DFT results

With DFT (PBEsol), we obtain for a neutral Ge-on-S antisite in monoclinic GeSSe [C2, no. 5] (36-site supercell, all Δμ = 0 relative to the elemental phases) a formation energy of 1.32 eV.

With vdW-DF-cx, we obtain for zinc-blende SnC a shear modulus (Hill average) of 80.05 GPa, a Young's modulus (Hill average) of 194.9 GPa, an elastic constant C11 of 186.5 GPa, an elastic constant C12 of 79.34 GPa, an elastic constant C44 of 104.8 GPa and a Poisson's ratio (Hill average) of 0.218.

As measured, bulk MgO (Fm-3m) has a band gap of 7.8 eV. Calculations on a (110)-oriented surface of B3 MgO (11.2 Å thin film) with r2SCAN+rVV10 yield a computed smallest direct gap of 3.762 eV.

Calculations on Hg at the In position in tetragonal PdIn [P4/mmm, no. 123] (+1% equibiaxial strain parallel to (001), Hg doping level 25%) with DFT (PBE) yield a lattice constant a of 3.339 Å, a lattice constant c of 3.256 Å, a mean distance from the doped site to its 8 nearest neighbours of 2.868 Å and a change in volume per atom of -0.070 %.

With DFT (PBEsol), we obtain for a (0001)-oriented surface of hexagonal Mn3Sn [P63/mmc, no. 194] (8.5 Å thin film) a density of states within about 0.2 eV of the Fermi level of 1.127 states/eV per atom, a spin polarisation near the Fermi level of -5.09 % and a largest spin moment on one atom of 2.701 μB.

Calculations on orthorhombic ZrTiLi2 [Imma, no. 74] with DFT (PBE) yield a density of states within about 0.4 eV of the Fermi level of 0.808 states/eV per atom.

With DFT (PBEsol), we obtain for a (11-20)-oriented surface of rhombohedral SnCdTe2 [R-3m, no. 166] (6.5 Å thin film) a surface energy of 0.44 J/m2.

With HSE06 hybrid DFT, we obtain for the (11-20) surface of In2PSb [P3m1] (6.7 Å film) a computed band gap of 1.30 eV.

In the lab, Si0.8C0.2 (alloy, amorphous) shows a band gap of 2.0 eV (film, plasma-deposited from SiH4 and C2H4). With DFT-LDA, we obtain for the (100) surface of Si4C [I-4m2] (7.0 Å film) a computed band gap of 0.00 eV.

Calculations on Zr at the La position (15-fold site) in orthorhombic LaSi [Cmcm, no. 63] (6.25% Zr substitution) with DFT (PBE) yield a lattice constant a of 4.518 Å, a lattice constant b of 13.48 Å, a lattice constant c of 6.597 Å, a mean distance from the doped site to its 15 nearest neighbours of 3.384 Å and a change in volume per atom of -1.980 %.

Calculations on a sheet of Hf4ZrSe10 [C2/m] (1 layer) with rev-vdW-DF2 yield a formation energy of -1.26 eV/atom.

With r2SCAN meta-GGA, we obtain for rhombohedral GaBAs2 [R3m, no. 160] a computed widest gap near the Fermi level of 0.616 eV and a computed gap between filled and empty levels of 0.616 eV.

Calculations on CdZnSeTe [R3m] with r2SCAN meta-GGA yield a formation energy of -0.67 eV/atom.

Calculations on a (100)-oriented surface of orthorhombic TiCoSi [Pnma, no. 62] (9.2 Å thin film) with DFT (PBE) yield a surface energy of 2.65 J/m2.

With rSCAN, we obtain for a (11-20)-oriented surface of rhombohedral Al5P2As3 [R3m, no. 160] (6.0 Å thin film) an ionization energy of 5.70 eV.

With DFT (PBE), we obtain for CdZnS2 [P-4m2] a computed band gap of 1.51 eV.